Compound	Space group	Case	Functional	Remark	Result	lab value
tetragonal AgO(101) slab	P42/mmc	5.6 Å thick film	DFT (PBE)	doubtful: it includes the strain energy of another functional's geometry	surface energy σ 0.49 J/m²	-
hexagonal RuNiAl6(11-20) slab	P-6m2	4.2 Å thick film	DFT (PBE)	doubtful: it includes the strain energy of another functional's geometry	surface energy σ 1.30 J/m²	-
cubic Hf3ZrN4	Pm-3m	-	DFT (PBEsol)	-	atomic volume 11.4 Å³ per atom	-
TiMoS4	P-6m2	Cl substituting for S (next to 3 Mo), 6.25% Cl	r2SCAN+D3(BJ)	-	a 3.248 Å; c lattice constant 12.04 Å; average nearest-neighbor distance at the 3-coordinate dopant site 2.495 Å; relative change in volume per atom -0.471 %	-
orthorhombic NiTiO2Br2	Pmm2	-	LDA+U	-	atomic volume 17.0 Å³ per atom	-
CdSnP2	R3m	(11-20) surface, 8.3 Å film	DFT (PBEsol)	-	IP 5.14 eV	-
tetragonal Al4PAs2Sb	P-42m	-	DFT (r2SCAN)	-	atomic volume 23.8 Å³ per atom	-
orthorhombic MoP2	Cmc21	-	DFT (PBEsol)	-	a 3.125 Å; lattice parameter b 11.15 Å; c lattice constant 4.957 Å; ρ_calc 6.071 g cm⁻³; average nearest-neighbor distance 2.267 Å; shortest nearest-neighbor distance 2.166 Å	a = 3.13, b = 11.12 Å (single crystal, single-crystal X-ray diffraction, on the paper's own axes)
MgCdZn2Se4	P3m1	-	PBE0@PBE	-	theoretical E_gap 2.68 eV	-
ZnO	F-43m	N substituting for O, 3.7% N	DFT (r2SCAN)	-	a 4.563 Å; average nearest-neighbor distance at the 4-coordinate dopant site 1.935 Å; relative change in volume per atom -0.051 %	-
tetragonal PtTl2	I4/mcm	neutral H in an interstitial position, thallium-rich, 24 atoms/cell	PET-OMat-S (machine-learned potential)	-	formation enthalpy 0.16 eV	-
tetragonal TlI	I4/mmm	neutral Tl monovacancy, 32-atom supercell at +1% equibiaxial strain parallel to (001), I-rich growth conditions	SevenNet-0 (machine-learned potential)	-	formation enthalpy -0.71 eV	-